Computed values

HSE06 predicts that SrPbMgH₆ (P3m1) (+2.4% shear strain between [0001] and [1-100]) has a calculated smallest direct gap of 2.982 eV, a median energy of the optical transitions of 5.385 eV, an energy relative to the unstrained cell of 0.506 meV/atom and a shear stress of 0.545 GPa.
GW (G0W0@PBE) predicts that ordered InSe₀.₅S₀.₅ (P6̄m2) (+2% biaxial strain in the (0001) plane, other dimensions held) has a calculated smallest direct gap of 0.862 eV.
GAM predicts that Ca2Hf2S3O3 (Fmm2) (on the lattice of Ca2Ti2S3O3) has a calculated smallest direct gap of 2.387 eV.
mBJ predicts that Ba2GaAgO4 (P4/mmm) (on the lattice of Ba2ScAgO4) has a calculated smallest direct gap of 2.439 eV.
TASK predicts that CaBeAsH (P3m1) has a calculated smallest direct gap of 3.189 eV.
HSE06 gives SrCu₂O₂ (I4₁/amd) a calculated smallest direct gap of 3.282 eV and a hole mass (harmonic mean over directions) of 0.838 m_e. When it is measured, the optical gap is 3.34 eV (at an unstated temperature, by spectroscopic ellipsometry, on a polycrystal).
HSE06+D3 gives C12H12N2Se2 (P-1) (at 3 GPa) a calculated smallest direct gap of 2.873 eV.
TPSSh predicts that C₁₀H₁₀O₄Se₂ (P1̄) (on the lattice of C10H10O4S2) has a calculated smallest direct gap of 3.743 eV.